DFT (PBEsol) gives Cd$_3$MgO$_4$ (space group #65) a formation energy per atom of -1.5 eV atom⁻¹.
r2SCAN meta-GGA gives Y4PtAl3 (space group Pmm2) a N(E) within ~0.2 eV of E$_F$ of 0.721 states/eV per atom.
PBEsol+DMFT predicts that Fe$_2$Ni$_3$Pd$_3$ (space group #6) has a largest paramagnetic-state d-shell local moment at long times of 2.525 Bohr magnetons and a largest instantaneous d-electron local moment of 2.771 Bohr magnetons.
PBEsol+SOC gives Mn2CoSn (space group F-43m) (at 20 GPa) (remark: doubtful) a total magnetic moment per atom of 0.7 μ_B/atom. Measurements on Mn2CoSn (F-43m) at ambient pressure find a saturation moment per atom of 0.745 μB (polycrystal, 5 K, SQUID).